Calculated properties

O9SnSr3Ti2 (P-3m1) | HSE06 hybrid DFT | theoretical band gap 4.19 eV
Al2RhTi (P-6m2), at the lattice parameters of TiAgAl2 | DFT-LDA | density of states within about 0.2 eV of the Fermi level 0.865 states/eV per atom | mean Fermi velocity 3.041 10⁵ m/s
AgCaGe2Mn (F222) | optB88-vdW | density of states within about 0.4 eV of the Fermi level 0.481 states/eV per atom | spin polarisation near the Fermi level -13.83 % | largest spin moment on one atom 3.489 μB
diamond-cubic Ge (Fd-3m) | r2SCAN meta-GGA | Poisson's ratio (Hill average) 0.197 | Vickers hardness (empirical estimate) 8.181 GPa | longitudinal speed of sound in a polycrystal 5.214 km/s | transverse speed of sound in a polycrystal 3.203 km/s | elastic Debye temperature 370.9 K; vs observed: Poisson's ratio 0.27 (diamond, 300 K), Knoop hardness 7.65 GPa, longitudinal speed of sound 5400 m/s (low frequency), transverse speed of sound 3.2 km/s (cubic), Debye temperature 360 K (diamond type)
Bi3SbS3Te3 (Pm) | PET-OMat-S+D3(BJ) (machine-learned potential) | lowest optical phonon at the zone centre (negative if imaginary) 24.15 cm⁻¹
TiAg3S4 (P-43m) | r2SCAN meta-GGA | theoretical band gap 0.00 eV
O8Re2W (P-3m1) | DFT (PBEsol) (remark: doubtful: it includes the strain energy of another functional's geometry) | formation energy -1.66 eV per atom
InGaAlP3 (P63mc) | HSE06 hybrid DFT | theoretical band gap 1.83 eV